| formula | symmetry | experimental value | theory | theoretical lowest direct band-gap energy E_dir [eV] |
|---|---|---|---|---|
| ZnHgSSe | P3m1 | - | HSE | 1.297 |
| BaSrAu2S2F2 | P4mm, No. 99 | - | HSE | 1.395 |
| CO2-III | Cmce | - | r2SCAN-L | 7.203 |
| N | R-3c, No. 167 | N2 (Pa-3): optical gap 8.5 eV (film, 6 K, VUV absorption) | evGW0@r2SCAN | 14.26 |